First-principles data

According to r2SCAN+rVV10, Zn2PbGe2 (#139) has an average DOS within approximately ±0.2 eV of the Fermi level of 0.265 states/eV per atom.
According to PW91, simple cubic Ge (#221) has an average DOS within approximately ±0.4 eV of the Fermi level of 0.490 states/eV per atom and a highest Γ-point phonon frequency of the simulation cell of 135.6 cm^-1.
At the r2SCAN+rVV10 level, V2SnCGe2 (#119) (remark: doubtful: it includes the strain energy of another functional's geometry) shows an E_form of 0.28 eV/atom.
According to GGA-PBE, ordered CdSe0.5Te0.5 (#156) has a theoretical lowest direct bandgap of 0.262 eV.
At the PET-OMat-S (machine-learned potential) level, MoGe2C3 (#186) shows an isotropic shear modulus μ (Hill approximation) of 85.19 GPa, a Hill-averaged Young's modulus of 219.8 GPa, a C11 of 300.3 GPa, a C12 of 119.0 GPa, a C13 of 89.25 GPa and a C33 of 376.3 GPa.
According to r²SCAN, VTa3O10 (#6) (-0.8% biaxial strain in the (001) plane) has a lattice parameter a of 3.865 Å, a b lattice parameter of 3.760 Å, a lattice parameter c of 12.81 Å, a ρ of 6.722 g cm⁻³, an average nearest-neighbor distance of 1.861 Å and a minimum distance from V to its nearest neighbors of 1.606 Å.
At the r²SCAN level, Cu (Fm-3m) (+1.6% biaxial strain in the (001) plane) shows an average DOS within approximately ±0.2 eV of the Fermi level of 0.292 states/eV per atom and a mean Fermi speed of 11.37 10⁵ m/s.
At the PET-OMAD-S (machine-learned potential) level, Ga7PAs5Sb (#160) shows an isotropic shear modulus μ (Hill approximation) of 35.94 GPa, a Hill-averaged Young's modulus of 90.50 GPa, a Poisson's ratio (Voigt–Reuss–Hill average) of 0.259, a calculated Vickers hardness (empirical relation) of 5.428 GPa, a longitudinal wave velocity of the polycrystalline aggregate of 4.603 km s⁻¹ and a S-wave velocity of the polycrystalline material of 2.625 km s⁻¹.
According to rev-vdW-DF2, hexagonal BN (+2% uniaxial strain along [1-100], other dimensions held) has an average nearest-neighbor distance of 1.459 Å, a minimum distance from B to its nearest neighbors of 1.459 Å and a longest B bond length in the first coordination shell of 1.473 Å.
At the PET-OMat-S (machine-learned potential) level, Ti2WNbO8 (#6) (+1.2% biaxial strain in the (100) plane) shows an energy difference ΔE with respect to the unstrained lattice of 2.387 meV atom⁻¹ and a direction-averaged in-plane stress σip (positive for tension) of 2.623 GPa.
According to LDA, Co4GaGe3 (R3) (-1% biaxial strain in the (11-20) plane) has a theoretical band gap Eg of 0.00 eV.
According to LDA, As4SSe3I4 (Pm) (on the lattice of Sb4SSe3I4) has a CBM effective mass of 0.27 m₀.
According to optB86b-vdW, SnPbGe2 (P-4m2) (-0.5% biaxial strain in the (110) plane) has a mean atomic volume of 31.1 Å^3/atom.
At the MACE-MPA-0+D3(BJ) (machine-learned potential) level, GeHf2O6 (#5) shows a bulk elastic modulus of 51 GPa.
According to r2SCAN+rVV10, SnLi2N2 (#164) (+2.25% shear strain between [0001] and [1-100]) (remark: without LO-TO splitting) has a highest Γ-point phonon frequency of 598 cm^-1.
According to GGA-PBEsol, TaCrO4 (#31) has an E_form of -2.35 eV/atom.
At the GGA-PBE level, double perovskite WCa3O6 (-0.8% biaxial strain in the (001) plane) shows a mean atomic volume of 13.1 Å^3/atom. Experiment gives unstrained WCa3O6 (P21/c) a volume of 12.91 Å³/atom (diffraction).
According to WC, CdBeNCl (#156) (at 5 GPa) has a mean atomic volume of 15.8 Å^3/atom.
According to GGA-PBEsol, ScInO3 (#156) has a ρ of 5.892 g cm⁻³, an average nearest-neighbor distance of 2.115 Å, a lattice parameter a of 3.371 Å, a lattice parameter c of 5.950 Å and an average In-site bond length (7 nearest neighbors) of 2.298 Å.
At the GGA-PBE level, TaNb6P7 (P-6m2) shows a mean atomic volume of 16.0 Å^3/atom.
At the MACE-MPA-0 (machine-learned potential) level, Ag3Co (#166) shows a C44 of 23.22 GPa, a Poisson's ratio (Voigt–Reuss–Hill average) of 0.355, a longitudinal wave velocity of the polycrystalline aggregate of 3.817 km s⁻¹, a S-wave velocity of the polycrystalline material of 1.811 km s⁻¹ and a Debye temperature ΘD from the average sound velocity of 238.8 K.
At the SevenNet-0+D3(BJ) (machine-learned potential) level, AlSc2N3 (#139) (+2% uniaxial strain along [110]) shows an energy difference ΔE with respect to the unstrained lattice of 4.427 meV atom⁻¹ and a uniaxial stress σ (positive in tension) of 6.664 GPa.
At the EAM (force field) level, Ti2CoCu (P4/mmm) (remark: without LO-TO splitting) shows a highest Γ-point phonon frequency of 300 cm^-1.
According to r²SCAN, ZrC (#194) (at 5 GPa) (remark: without LO-TO splitting) has a highest Γ-point phonon frequency of 635 cm^-1.